DFT results

PBEsol run on wurtzite boron arsenide, -1.2% (0001) biaxial strain (remark: without LO-TO splitting) finished: top zone-centre optical mode = 710 cm^-1 [lab value: unstrained BAs (zinc blende, F-43m): highest zone-centre phonon = 698 cm⁻¹ (single crystal, 294 K, Raman spectroscopy)]
PET-OMAD-S (machine-learned potential) run on AgIn2LiSe4 [I-4, no. 82] (remark: without LO-TO splitting) finished: top zone-centre optical mode = 336 cm^-1
MACE-MPA-0 (machine-learned potential) run on RhPtO4 [Cmmm] (remark: without LO-TO splitting) finished: top zone-centre optical mode = 622 cm^-1
PBEsol run on Al2As2GaP [P3m1, no. 156], uniaxial [0001] strain of +1%, laterally clamped (remark: without LO-TO splitting) finished: top zone-centre optical mode = 413 cm^-1
PBE run on CdHgMg2Se4 [Pmm2, no. 25] (remark: without LO-TO splitting) finished: top zone-centre optical mode = 268 cm^-1
MEAM (force field) run on MnNi2 [I4/mmm, no. 139] (remark: not the ground state; without LO-TO splitting) finished: top zone-centre optical mode = 265 cm^-1
PBEsol run on AlIn5Sb6 [P3m1, no. 156], in the Ga5AlSb6 lattice (remark: without LO-TO splitting) finished: top zone-centre optical mode = 356 cm^-1
MACE-MPA-0 (machine-learned potential) run on Co2NiPtSi4 [Pm, no. 6] (remark: without LO-TO splitting) finished: top zone-centre optical mode = 391 cm^-1
PBEsol run on Hf2KLaO6 [I-42m, no. 121], +3% [001] uniaxial strain (remark: without LO-TO splitting) finished: top zone-centre optical mode = 779 cm^-1
r²SCAN run on GePt2SiTi2 [P-4m2, no. 115] (remark: without LO-TO splitting) finished: top zone-centre optical mode = 343 cm^-1
PBEsol run on tetragonal strontium carbide (remark: without LO-TO splitting) finished: top zone-centre optical mode = 1861 cm^-1 [lab value: highest zone-centre phonon = 1850 cm⁻¹ (powder)]
PBEsol run on cuprite (copper(I) oxide), +4.5% (001) biaxial strain (remark: without LO-TO splitting) finished: top zone-centre optical mode = 661 cm^-1 [lab value: unstrained Cu2O (cuprite, Pn-3m): highest zone-centre phonon = 605 cm⁻¹ (single crystal, infrared reflectance with Kramers-Kronig transformation)]
SevenNet-0 (machine-learned potential) run on Ag2ZnPbS4 [I-42m] (remark: without LO-TO splitting) finished: top zone-centre optical mode = 258 cm^-1
LDA run on wurtzite zinc sulphide [P6_3mc, no. 186] (remark: without LO-TO splitting) finished: top zone-centre optical mode = 365 cm^-1 [lab value: ZnS (F-43m): highest zone-centre phonon = 277.5 cm⁻¹ (16 K, Raman scattering)]
PET-OMat-S (machine-learned potential) run on AlC4Hf6Si [P-6m2, no. 187] (remark: without LO-TO splitting) finished: top zone-centre optical mode = 626 cm^-1
PET-MAD-S 1.6 (machine-learned potential) run on AsBC2 [Pmm2, no. 25], +2% (100) biaxial strain (remark: without LO-TO splitting) finished: top zone-centre optical mode = 978 cm^-1